Calculated properties

Q: What does r2SCAN meta-GGA give for CsAl(CN2)2 [Fdd2]?
A: The volume per atom is 20.5 Å³/atom.

When SbAsO3 (P21/c) is measured, the volume is 16.22 Å³/atom (diffraction).
Q: What does r2SCAN+rVV10 give for stibioclaudetite (SbAsO3)?
A: The volume per atom is 15.9 Å³/atom.

Q: What does r2SCAN+rVV10 give for Li2CaSn2Te4 [R-3m]?
A: The volume per atom is 29.3 Å³/atom.

Task: estimate the r2SCAN+rVV10 result for Tl2In10Ge3Te19 [C2].
Answer: volume per atom 35.1 Å³/atom